rutile MgF2 in P42/mnm | PBE+D3(BJ) | average volume per atom 11 Å^3/atom [experiment: volume = 10.73 Å³/atom (diffraction)]